compound, symmetry, functional, remark, result, measured
delta-HfN, -, BLYP, -, lattice constant a 4.596 angstrom, a = 4.527 Å (powder X-ray diffraction)
Cs2ZnGe3S8, P21/c, r2SCAN+rVV10, it relaxed far from the starting structure, lattice constant a 7.254 angstrom; cell length b 16.974 angstrom; unit-cell parameter c 15.147 angstrom; beta 125.58 deg, -
gamma-CuBr, F-43m, DFT-PBEsol, -, lattice constant a 5.585 angstrom, "a = 5.691 Å (sphalerite, 298 K)"
tetragonal TlInTe2, I4/mcm, r2SCAN+D4, -, lattice constant a 8.612 angstrom; unit-cell parameter c 7.278 angstrom, "a = 8.478, c = 7.186 Å (diffraction)"
NH4Cl, P-43m, vdW-DF2, -, lattice constant a 3.913 angstrom, -
Rb2Zn3(SeO3)4, P21/c, optB86b-vdW, -, lattice constant a 14.263 angstrom; cell length b 6.968 angstrom; unit-cell parameter c 14.623 angstrom; beta 93.71 deg, -
tetragonal scheelite BiVO4, I41/a, revPBE+D3, -, lattice constant a 5.134 angstrom; unit-cell parameter c 11.681 angstrom, "a = 5.147, c = 11.722 Å (tetragonal scheelite type)"
CeRu4Sb12, Im-3, r2SCAN0, -, lattice constant a 9.243 angstrom, a = 9.266 Å (filled skutterudite)
CoF2, P42/mnm, r2SCAN+D4, -, lattice constant a 4.652 angstrom; unit-cell parameter c 3.182 angstrom, "a = 4.7, c = 3.18 Å (rutile)"
CaTa2O6, Pnma, DFT-PBEsol, -, lattice constant a 11.074 angstrom; cell length b 7.492 angstrom; unit-cell parameter c 5.336 angstrom, "a = 11.068, b = 7.505, c = 5.378 Å (diffraction, on the paper's own axes)"
fcc Rh, -, HSE06+D3, -, lattice constant a 3.735 angstrom, a = 3.804 Å (cF4)
orthorhombic SmAlO3, -, optB86b-vdW, -, lattice constant a 5.310 angstrom; cell length b 7.493 angstrom; unit-cell parameter c 5.297 angstrom, "a = 5.29, b = 7.474, c = 5.291 Å (diffraction, on the paper's own axes)"